Simulation summary

ZrCs2I6 [Fm-3m, cubic]
functional: r²SCAN+rVV10
volume: 43.4 Å³/atom

ZrSeS [C2/m, monoclinic], (100) surface
functional: r²SCAN+rVV10
surface energy: 0.28 J/m2

Ag3PS4 [Pmn21], interstitial H
functional: the study of a defect (r²SCAN, against HSE06's band edges)
defect's formation energy in mid-gap, under the growth that favours it: 1.55 eV

AlNiLaGe2 [I4mm, tetragonal]
functional: r2SCAN
density: 6.55 g/cm³
energy above competing phases: 93 meV/atom
cohesive energy: 4.63 eV/atom
states at Fermi level: 0.39 per eV per atom

La2H2Se [P-3m1, trigonal], face: (0 0 1)
functional: r²SCAN, with faces that a learned potential relaxed and DFT didn't
formation energy of a 5 nm particle, from slabs that a learned potential relaxed and DFT didn't: -1.206 eV per atom

SiO2: α-quartz with 1 F, 1 N and 3 H added, in charge state −1, structure b95be7
functional: our DFT code (PBEsol)
energy from the start: -0.76 eV

Zn3S2F2 [C2/c, monoclinic]
functional: r²SCAN+rVV10
density: 4.36 g/cm³
energy above competing phases: 41 meV/atom
cohesive energy: 3.49 eV/atom

cryolite-type YNa3Cl6
functional: r²SCAN+rVV10
volume: 24.3 Å³/atom
experimental value: volume 25.23 Å³/atom (293 K, diffraction)

fcc RuH, (111) surface, different surface termination
functional: r²SCAN+rVV10
surface energy: 2.21 J/m2

crystal of CuInSe2 grown at anion share 0.9, copper share 0.8 and a temperature of 600 °C, with phosphorus doping of 10^18 per cm³
functional: our DFT code (r²SCAN)
remark: in holes, at the solubility limit
log10 of the doping limit per cm³: 20.98

KLi2O3H3 [P2_1/m, monoclinic]
functional: r²SCAN+rVV10
net moment: 0.00 μB/atom

SnCuCsF6 [I-4m2, tetragonal]
functional: r2SCAN
density: 4.10 g/cm³
energy above competing phases: 108 meV/atom
cohesive energy: 3.91 eV/atom

SnSe:Na (N_Na = 10^18.6 cm⁻³, T_growth = 300 °C, anion share = 1)
functional: VASP (PBEsol with hybrid band edges)
log10 of the holes per cm³: 18.61
acceptor level: 0.00163 eV
log10 of the solubility per cm³: 19.42
supersaturation: -0.195 eV

RhCoO3 [Pna2_1, orthorhombic]
functional: r2SCAN
density: 7.61 g/cm³
energy above competing phases: 61 meV/atom
cohesive energy: 4.80 eV/atom

CuAcC [C2/m, monoclinic], (201) surface
functional: r2SCAN
surface energy: 0.82 J/m2

AlGa2Zr [P4/mmm, tetragonal]
functional: r2SCAN
density: 6.29 g/cm³
energy above competing phases: 75 meV/atom
cohesive energy: 4.22 eV/atom
states at Fermi level: 0.40 per eV per atom